Computed values

Task: estimate the MACE-MPA-0+D3(BJ) (machine-learned potential) result for ordered Sc₀.₇₅In₀.₂₅N in Cmmm.
Answer: Voigt–Reuss–Hill shear modulus 144.5 GPa, VRH Young's modulus 352.2 GPa, νH 0.218, speed of sound (longitudinal, polycrystalline) 8.511 km/s, isotropic aggregate VS 5.109 km/s and elastic Debye temperature θD 746.3 K

Task: estimate the DFT (PBEsol) result for alpha-gallium mononitride (on the lattice of AlN).
Answer: C33 458.4 GPa, C44 92.93 GPa, νH 0.323, speed of sound (longitudinal, polycrystalline) 7.841 km/s, isotropic aggregate VS 4.012 km/s and elastic Debye temperature θD 611.8 K
In the lab, unstrained GaN (P63mc) shows a C33 of 398 GPa (single crystal, 300 K), a Poisson's ratio of 0.255 (isotropic average of measured elastic constants), a longitudinal speed of sound of 7.8 km/s (from the single-crystal elastic constants), a transverse speed of sound of 4.444 km/s (single crystal, average of measured single-crystal elastic constants) and a Debye temperature of 592 K (calorimetric, T→0 limit from published cryogenic heat capacities). In the lab, unstrained GaN (wurtzite, P63mc) shows a C44 of 101 GPa.

Task: estimate the PBE+D3(BJ) result for ordered MoSe₁.₅Te₀.₅ in P3m1 (+1.5% uniaxial strain along [0001], other dimensions held) (remark: doubtful).
Answer: average ε∞ 15.18 and long-wavelength refractive index n∞ averaged over polarisation directions 3.896

Task: estimate the DFT (PBE) result for NiFe₂ in Fm-3m.
Answer: ΔHf 0.48 eV per atom

Q: What does HSE06 hybrid DFT give for Sn2SSe3 in P3m1 (at 4.5 GPa) (remark: doubtful: the k-points may have missed a band edge, or a crossing of bands)?
A: The theoretical band-gap energy is 0.83 eV.

Q: What does PBE+D3(BJ) give for HfPtS₄ in P2/m (+2% uniaxial strain along [100], other dimensions held) (remark: without LO-TO splitting)?
A: The top zone-centre optical mode is 344 cm⁻¹.

Task: estimate the SevenNet-l3i5 (machine-learned potential) result for In₂GeSiO₇ in Cm.
Answer: volume 12.9 Å^3/atom

Task: estimate the MACE-MPA-0 (machine-learned potential) result for La₃FeAl₂O₉ in P4/mmm (remark: without LO-TO splitting).
Answer: top zone-centre optical mode 655 cm⁻¹

Task: estimate the DFT (PBEsol) result for Ag2Nb4O11 in C2/m (remark: doubtful).
Answer: directional harmonic mean hole mass ⟨1/mh*⟩⁻¹ 2.819 mₑ

Task: estimate the PBE+D3(BJ) result for 1T-titanium(IV) selenide.
Answer: volume 20.5 Å^3/atom
Measurements on it find a volume of 21.60 Å³/atom (diffraction).

Task: estimate the HSE06@PBE result for ordered Sn₀.₂₅Ge₀.₂₅Si₀.₅O₂ in C2 (+3% biaxial strain in the (001) plane, other dimensions held).
Answer: theoretical direct band gap 5.139 eV

Task: estimate the WC result for zincblende magnesium monosulfide (+1.5% uniaxial strain along [111]).
Answer: theoretical direct band gap 3.201 eV